Calculated properties

When a (001)-oriented FeZn2 surface (No. 141) (5.4 Å thick layer) is calculated with DFT-PBEsol, the electronic density of states near the Fermi level (within about 0.2 eV) is 0.664 states/eV per atom, the spin polarization around the Fermi energy is -34.42 % and the maximum site-projected spin moment is 2.378 μ_B.
When GaAl2B2As5 (No. 160) is calculated with DFT-PBEsol (remark: without LO-TO splitting), the maximum zone-center phonon frequency (no LO-TO splitting) is 652 cm⁻¹.
When NaRuBi2O6 (No. 14) is calculated with SevenNet-l3i5 (machine-learned potential) (remark: not the ground state), the B0 is 56 GPa.
When a neutral vacancy on the Sn sublattice in CsSn2Br5 (No. 69) (32-atom host supercell) is calculated with DFT-PBEsol, the theoretical largest energy gap near the Fermi level is 1.801 eV and the theoretical ε(lowest unoccupied) − ε(highest occupied) is 0.637 eV. Experiment gives undoped CsSn2Br5 (I4/mcm) a band gap of 3.3 eV (powder, diffuse reflectance).
When a two-dimensional crystal of TiSe2 (titanium(IV) selenide) (No. 194) (3 layers thick) is calculated with r2SCAN+rVV10, the theoretical VBM–CBM gap is 0.00 eV. As measured, TiSe2 (normal phase, 2 trilayers, P-3m1) has a band gap of 0.05 eV (few layers, film, 2 layers, 300 K, ARPES lineshape fitting).
We ran DFT-PBEsol on neutral Te on the Ge site in PdGeTe (No. 198) (24-atom host supercell) and found that its electronic density of states near the Fermi level (within about 0.4 eV) is 0.333 states/eV per atom.
When the (100) surface of RbMoPO5Cl (P4/nmm) (9.7 Å film) is calculated with SOGGA, the maximum site-projected spin moment is 0.827 μ_B.
We ran DFT-HSE06 on Cl at the O position (site 3 of 4) in Gd2Mo3O12 (gadolinium molybdate) (No. 113) (sublattice concentration 1/24) and found that its theoretical largest energy gap near the Fermi level is 2.466 eV, its theoretical ε(lowest unoccupied) − ε(highest occupied) is 2.304 eV, its net spin magnetic moment per cell is 29 μ_B and its maximum site-projected spin moment is 6.935 μ_B.
When Bi at the Te position (site 2 of 3) in ordered ZnSe0.5Te0.5 (No. 8) (sublattice concentration 1/9) is calculated with DFT-r2SCAN (remark: doubtful), the ΔE_sub is 2.14 eV.
When Cd4HgZn2S7 (Cm) is calculated with DFT-HSE06, the theoretical largest energy gap near the Fermi level is 1.994 eV and the theoretical ε(lowest unoccupied) − ε(highest occupied) is 1.994 eV.
When Pt at the Ni position in δ-Al3Ni2 (sublattice concentration 1/12) is calculated with DFT-PBEsol, the electronic density of states near the Fermi level (within about 0.4 eV) is 0.289 states/eV per atom.
When ordered Ge1.5Si1.5C (No. 6) is calculated with DFT (LDA) (remark: doubtful: it includes the strain energy of another functional's geometry), the formation energy from the elements is 0.50 eV per atom.
When a (110)-oriented Ta2Nb2CrN5 surface (No. 107) (6.5 Å thick layer) is calculated with r2SCAN+rVV10 (remark: not the ground state; doubtful: it includes the strain energy of another functional's geometry), the surface energy σ is 1.83 J m⁻².
We ran DFT-r2SCAN on Cs2AgCuBr6 (I4/mmm) and found that its formation energy from the elements is -1.22 eV per atom.
We ran r2SCAN+SOC on a neutral Zr interstitial in Al4HfZr2C6 (No. 166) (52-atom host supercell) and found that its electronic density of states near the Fermi level (within about 0.4 eV) is 0.066 states/eV per atom.
When the (11-20) surface of NbW2AlN4 (P3m1) (6.0 Å film) is calculated with DFT-PBEsol, the electron affinity χ is 3.74 eV.
When a (110)-oriented LaAgZn2 surface (No. 225) (7.2 Å thick layer) is calculated with DFT-r2SCAN, the average nearest-neighbor distance is 2.895 Å, the geometric slab thickness excluding atomic radii is 5.310 Å and the shortest interatomic distance is 2.842 Å.
When the (110) surface of La5Au (P4/mmm) (10.5 Å film) is calculated with DFT-r2SCAN, the WF is 2.83 eV.
We ran mBEEF on neutral Mg on the Sn site in Sr2Mg6Sn3 (No. 157) (33-atom supercell, elemental reference states) (remark: doubtful: it includes the strain energy of another functional's geometry) and found that its energy of formation is 1.70 eV.
We ran rMS-RPBEl on the (010) surface of Hf2NbVN4 (Cm) (6.2 Å film) (remark: doubtful: it includes the strain energy of another functional's geometry) and found that its surface energy σ is 2.47 J m⁻².
When Ru2Ir2Co (No. 160) is calculated with MACE-MPA-0 (machine-learned potential), the cell volume per atom is 13.7 Å³/atom.
When a neutral Sc-on-Al antisite (site 2 of 2) in Sc3GaAl2N6 (Pm) (24-atom cell, from the pure elements) is calculated with OFR2, the energy of formation is -1.58 eV.
We ran HSE06@PBE on MgZn2InGaO6 (No. 6) and found that its theoretical VBM–CBM gap is 2.67 eV.
When a thin film exposing the (010) face of Ca3YZr2N6 (~10 Å slab cut parallel to the {11-20} planes of the hexagonal parent structure) is calculated with DFT-r2SCAN, the WF is 3.87 eV.